Calculated properties

Calculations on NiBaO₃ [#186] ((0001) plane strained biaxially by -1%) with HSE06 hybrid DFT yield a calculated energy band gap of 3.09 eV.
With PBEsol+DMFT, we obtain for orthorhombic CuSrO₂ a calculated energy band gap of 1.61 eV. In the lab, it shows an optical gap of 1.42 eV (roughly, for light polarised along the Cu–O chains, at 300 K, by optical absorption and photoreflectance, on a single crystal).
Calculations on tetragonal HgCu₂I₄ with MS2 yield a calculated energy band gap of 0.94 eV. Experiment gives HgCu2I4 (I-42m) a band gap of 1.96 eV (film, optical measurement).
With HSE06 hybrid DFT, we obtain for PtTe₂ [#58] a calculated energy band gap of 0.00 eV. Measurements on PtTe2 (layered 1T, P-3m1) find a band gap of 0.5 eV (monolayer, scanning tunneling spectroscopy).
Calculations on GaBrI₂ [#12] (under 4.5 GPa) with HISS+SOC yield a calculated energy band gap of 3.21 eV.
Calculations on ScGeTe₃ [#162] (in the unit cell of ScSiTe₃) with DD-r2SCANH yield a calculated energy band gap of 0.90 eV.
With RS-DDH, we obtain for Sc3GaAlN5 [I4mm] a calculated energy band gap of 1.26 eV.
Calculations on Mg₂KRbAs₂ [#99] with DD-RSH-CAM yield a calculated energy band gap of 2.01 eV.